Computed values

With mBEEF, we obtain for rhombohedral ZnAlPS (R3m, no. 160) a volume of 20.2 Å3/atom.
Calculations on tetragonal Hf4RhCd (P4/mmm, no. 123) with PBEsol yield a volume of 19.7 Å3/atom.
Calculations on rhombohedral TeO3 (R-3c, no. 167) (ε_biax = +2.4% in the (0001) plane) with r2SCAN yield a volume of 11.9 Å3/atom. When unstrained TeO3 (R-3c) is measured, the volume is 11.35 Å³/atom (diffraction).
Calculations on tetragonal AgInCl4 (I-4, no. 82) (under 1.5 GPa pressure) with LDA yield a volume of 23.8 Å3/atom.